Computed values

According to MS2, MgLaCuGa (F-43m) has a V/N of 20.8 Å^3/atom.
At the r2SCAN+D3(BJ) level, Cu2Ga4As2SeS3 (C2, #5) shows a V/N of 20.2 Å^3/atom.
According to PBEsol, rubidium potassium sodium selenide (RbKNa2Se2) (P4mm, #99) has a V/N of 29.5 Å^3/atom.
At the B3LYP level, CsKCd2Cl4Br2 (I4/mmm, #139) shows a V/N of 32.1 Å^3/atom.
According to PBEsol, Na3TeF (Pm-3m, #221) (external pressure of 2 GPa) has a V/N of 19.3 Å^3/atom.
At the PBEsol level, In2Ga2AlSb5 (R3m) shows a V/N of 31.1 Å^3/atom.
At the PBEsol level, WMo3 (Immm) shows a V/N of 15.4 Å^3/atom.
As measured, KN3 (I4/mcm) has a volume of 16.62 Å³/atom (diffraction). At the LDA level, tetragonal KN3 shows a V/N of 14.7 Å^3/atom.
At the HSE06 level, BaAu2Si2 (I4/mmm) shows a V/N of 21.1 Å^3/atom.
At the r2SCAN level, Cs2SeF2BrCl3 (Fmm2, #42) shows a V/N of 30.1 Å^3/atom.
At the LDA level, Zr2CO (R-3m, #166) (+1% strain applied along the [0001] axis) shows a V/N of 12.2 Å^3/atom.
According to CAM-B3LYP, Ge3SSe2 (C2/c, #15) has a V/N of 23.9 Å^3/atom.
At the PBEsol level, Fe3Ni4Ge (P4/mmm) (at 8 GPa) shows a V/N of 10.6 Å^3/atom.
At the PBEsol level, Cd3Hg3Se5Te (P3m1, #156) shows a V/N of 29.4 Å^3/atom.
According to HSE06, Fr2WOCl5 (I4mm, #107) (under biaxial strain of +2% in the (001) plane) has a V/N of 33.6 Å^3/atom.
According to r2SCAN, PtZn3 intermetallic (P6_3/mmc, #194) has a V/N of 14.0 Å^3/atom.
According to r2SCAN, manganese silver gold sulfide (MnAg2AuS4) (I-42m, #121) (under biaxial strain of +1% in the (001) plane) has a V/N of 21.6 Å^3/atom.
According to optB88-vdW, BaCdBiBr (R-3m) has a V/N of 36.2 Å^3/atom.
At the PBEsol level, Zr2NbCo2 intermetallic (Immm, #71) (under biaxial strain of +3.6% in the (001) plane) shows a V/N of 17.1 Å^3/atom.
At the r2SCAN level, Sc3AlN4 (Pm-3m) (at 8 GPa) shows a V/N of 10.4 Å^3/atom.
According to PBEsol, Pt8AgAu intermetallic (P2/m, #10) has a V/N of 15.3 Å^3/atom.
At the r2SCAN level, barium zirconium hafnium oxide (Ba2ZrHfO6) (P4/mmm, #123) shows a V/N of 14.7 Å^3/atom.
According to PET-OMat-S (machine-learned potential), VPtGa2 intermetallic (P4/mmm, #123) has a V/N of 14.8 Å^3/atom.
At the HSEsol level, CdInGaSe2Te2 (C2, #5) (external pressure of 4 GPa) shows a V/N of 27.4 Å^3/atom.